First-principles data

| Crystal | Space group | Method | Remark | Result | experimental value |
|---|---|---|---|---|---|
| rhombohedral Na4FeO2F3 | R-3m, #166 | r²SCAN+U | the magnetic order is undecided | largest atomic moment 4.05 μB; magnetisation 0.52 T; lead of parallel spins over the best other order 0.0 meV per magnetic atom | - |
| tetragonal Ba2CuOsO6 | I4/mmm, #139 | r2SCAN meta-GGA | - | largest atomic moment 0.79 μB; magnetisation 0.23 T; size of the spin polarisation at Fermi level 71 %; lead of parallel spins over the best other order 5 meV per magnetic atom | - |
| NaBa2IrO6 | Fm-3m | r2SCAN meta-GGA | - | largest atomic moment 0.72 μB; magnetisation 0.00 T; size of the spin polarisation at Fermi level 0.0 %; lead of parallel spins over the best other order -15 meV per magnetic atom | - |
| Sr2Co2O5 | Amm2 | HSE06 hybrid DFT | - | largest atomic moment 2.90 μB; magnetisation 0.10 T; lead of parallel spins over the best other order -52 meV per magnetic atom | SrCoO2.5 (Ima2): ordered moment = 3.12 μB (for Co, give or take 0.13, the larger of two, on the octahedral site, at 10 K, by neutron diffraction, on a powder) |
| monoclinic CsMoF4 | C2, #5 | r2SCAN meta-GGA | - | largest atomic moment 1.18 μB; magnetisation 0.00 T; lead of parallel spins over the best other order -179 meV per magnetic atom | - |
| cubic Mn3GeH | Pm-3m, #221 | r2SCAN meta-GGA | - | largest atomic moment 2.96 μB; magnetisation 0.00 T; size of the spin polarisation at Fermi level 0.0 %; lead of parallel spins over the best other order -71 meV per magnetic atom | - |
| monoclinic CuFeO(AsO4) | C2/c, #15 | r²SCAN+rVV10 | - | largest atomic moment 3.89 μB; magnetisation 0.00 T; lead of parallel spins over the best other order -76 meV per magnetic atom | - |
| MnTaO3F | P21 | r²SCAN+U | - | largest atomic moment 4.15 μB; magnetisation 0.00 T; lead of parallel spins over the best other order -15 meV per magnetic atom | - |
| La2CuNiO4 | I4/mmm | DFT (PBE) | - | largest atomic moment 0.38 μB; magnetisation 0.00 T; size of the spin polarisation at Fermi level 0.0 %; lead of parallel spins over the best other order -6 meV per magnetic atom | - |
| Sm4Fe3GeO12 | P-1 | HSE06 hybrid DFT | 4f moments left out | largest atomic moment 3.99 μB; magnetisation 0.20 T; lead of parallel spins over the best other order -128 meV per magnetic atom | - |
| orthorhombic LaCo2Ga | Pmma, #51 | DFT (PBE) | - | largest atomic moment 1.17 μB; magnetisation 0.30 T; size of the spin polarisation at Fermi level 61 %; lead of parallel spins over the best other order 5 meV per magnetic atom | - |
| cubic U4CoGa12 | Im-3m, #229 | r2SCAN meta-GGA | - | largest atomic moment 2.28 μB; magnetisation 0.00 T; size of the spin polarisation at Fermi level 0.0 %; lead of parallel spins over the best other order -73 meV per magnetic atom | - |
| tetragonal Mn2PdPt2 | I4mm, #107 | DFT (PBE) | - | largest atomic moment 3.69 μB; magnetisation 0.00 T; size of the spin polarisation at Fermi level 0.0 %; lead of parallel spins over the best other order -280 meV per magnetic atom | - |
| monoclinic Co3F8 | P2, #3 | r²SCAN+U | - | largest atomic moment 3.08 μB; magnetisation 0.00 T; lead of parallel spins over the best other order -37 meV per magnetic atom | - |
| tetragonal RbKMn2N2 | P4mm, #99 | r2SCAN meta-GGA | - | largest atomic moment 2.84 μB; magnetisation 0.00 T; size of the spin polarisation at Fermi level 0.0 %; lead of parallel spins over the best other order -137 meV per magnetic atom | - |
| orthorhombic Ba4CoO5 | Cmcm, #63 | r2SCAN meta-GGA | - | largest atomic moment 0.90 μB; magnetisation 0.00 T; lead of parallel spins over the best other order -2 meV per magnetic atom | - |
| triclinic Zr2Mo2I5Cl9 | P1, #1 | r²SCAN+U | - | largest atomic moment 2.15 μB; magnetisation 0.00 T; lead of parallel spins over the best other order -112 meV per magnetic atom | - |
| monoclinic manganese(III) chloride | C2/c, #15 | r²SCAN+U | - | largest atomic moment 3.89 μB; magnetisation 0.52 T; size of the spin polarisation at Fermi level 100 %; lead of parallel spins over the best other order 30.8 meV per magnetic atom | - |
| Li2HfV2O5 | P-1 | r2SCAN meta-GGA | - | largest atomic moment 2.06 μB; magnetisation 0.00 T; lead of parallel spins over the best other order -298 meV per magnetic atom | - |
| Sr2CoTcO6 | C2/m | r²SCAN+U | - | largest atomic moment 2.62 μB; magnetisation 0.00 T; lead of parallel spins over the best other order -2 meV per magnetic atom | - |
| trigonal CsMn2Sb2 | P-3m1, #164 | r2SCAN meta-GGA | - | largest atomic moment 4.12 μB; magnetisation 0.00 T; size of the spin polarisation at Fermi level 0.0 %; lead of parallel spins over the best other order -65 meV per magnetic atom | - |
| tetragonal Mn3Pd2F10 | P42/mnm, #136 | r²SCAN+U | - | largest atomic moment 4.22 μB; magnetisation 0.00 T; lead of parallel spins over the best other order -73 meV per magnetic atom | - |
| orthorhombic AgAuF5 | Imma, #74 | r2SCAN meta-GGA | - | largest atomic moment 0.47 μB; magnetisation 0.00 T; lead of parallel spins over the best other order -79 meV per magnetic atom | - |
| LiLa3MnSb4 | I212121 | r2SCAN meta-GGA | - | largest atomic moment 4.07 μB; magnetisation 0.00 T; lead of parallel spins over the best other order -11 meV per magnetic atom | - |